DFT-HSE06 run on scheelite-type calcium molybdenum oxide, biaxially strained by -0.5% in the (110) plane finished: theoretical direct gap Eg,dir = 5.045 eV, E_strained − E_unstrained = 0.281 meV/atom, average in-plane stress (σxx + σyy)/2 (tensile > 0) = -0.681 GPa [observed: unstrained CaMoO4 (I41/a): band gap 3.87 eV (powder, optical band gap)]
r²SCAN+SOC run on antiperovskite Mg3NAs (space group Pm-3m) finished: mean atomic volume = 15 Å³/atom